DFT results

TPSS gives TiAg₃ (Pm-3m) a volume of 17.4 Å³/atom. Experiment gives unstrained CdSeO3 (Pnma) a volume of 13.43 Å³/atom (298 K, diffraction). GGA-PBEsol predicts that CdSeO₃ (Pnma) (+0.8% (010) biaxial strain) has a volume of 13.5 Å³/atom. LDA gives Hf₂TiS₆ (C2/m) (+2% (001) biaxial strain) a volume of 20.2 Å³/atom. SevenNet-l3i5 (machine-learned potential) gives MgCdZnO3 (Cm) (-3% biaxial strain in the (001) plane) a volume of 13.4 Å³/atom. PET-OMat-S (machine-learned potential) predicts that ordered In₀.₅Al₁.₅O₃ (Cm) (-2.25% (100) biaxial strain) has a volume of 10.7 Å³/atom. Experiment gives unstrained AgI (P6mm) a volume of 34.45 Å³/atom (diffraction). PBE+D3(BJ) gives tetragonal AgI (-1.5% (001) biaxial strain) a volume of 29.9 Å³/atom. PBE+U predicts that RbCo₂Ta₃O₁₀ (P4/mmm) has a volume of 14.7 Å³/atom. PET-OMAD-S (machine-learned potential) gives Tl5InBi6 (I4/mmm) a volume of 29.3 Å³/atom. SevenNet-l3i5 (machine-learned potential) gives Ga₄PAsSb₂ (P1) (P1 chemical order, 54% hetero-pairs) a volume of 25.6 Å³/atom. When ZrFe2 (Fd-3m) is measured, the volume is 14.83 Å³/atom (diffraction). MACE-MPA-0 (machine-learned potential) gives C15 ZrFe₂ (Fd-3m) a volume of 14.7 Å³/atom. Measurements on unstrained TbH2 (Fm-3m) find a volume of 12.03 Å³/atom (diffraction). GGA-PBEsol predicts that fluorite-type TbH₂ (-1.5% (111) biaxial strain) (remark: not the ground state) has a volume of 11.3 Å³/atom. CHGNet 0.3.0 (machine-learned potential) predicts that Mn₆O (P-31m) (under uniaxial strain of +0.5% in the [0001] direction) (remark: doubtful: it relaxed to a cell whose proportions differ from the given one's by over 8%) has a volume of 10.3 Å³/atom. In experiments on unstrained MgO (Fm-3m), the volume is 9.31 Å³/atom (296 K, diffraction). GGA-PBE gives MgO (Pm-3n) (-2% biaxial strain in the (001) plane) a volume of 14.4 Å³/atom. GGA-PBEsol gives Sc3Ga2N5 (C2/m) a volume of 10.5 Å³/atom. MS2 predicts that ordered InSb₀.₅As₀.₅ (Cm) (chemically ordered, R3m) has a volume of 31.4 Å³/atom. GGA-PBE gives K3Ta2NbO9 (P4/mmm) a volume of 12.9 Å³/atom. PET-OMAD-S (machine-learned potential) gives NbW (Cmmm) a volume of 16.5 Å³/atom. EAM (force field) gives Fe4Ni (Fmmm) a volume of 11.7 Å³/atom. Experiment gives unstrained Zn2V2O7 (C2/m) a volume of 12.71 Å³/atom (diffraction). MACE-MPA-0+D3(BJ) (machine-learned potential) predicts that beta-Zn2V2O7 (C2/m) (-2.4% uniaxial strain along [100]) has a volume of 12.4 Å³/atom. r²SCAN predicts that LiZr₂S₄ (C2/m) has a volume of 20.5 Å³/atom. GGA-PBEsol gives Fe₅Co₃Pt₂ (P4/mmm) (-1% (001) biaxial strain) a volume of 11.9 Å³/atom. LAK predicts that TeSe (P4/mmm) has a volume of 28.6 Å³/atom. LAK predicts that TiPtSiGe (Pmc2₁) (+1.5% (001) biaxial strain) has a volume of 16.7 Å³/atom. GGA-PBE gives ReB₄ (Immm) (+0.75% (010) biaxial strain) a volume of 8.5 Å³/atom.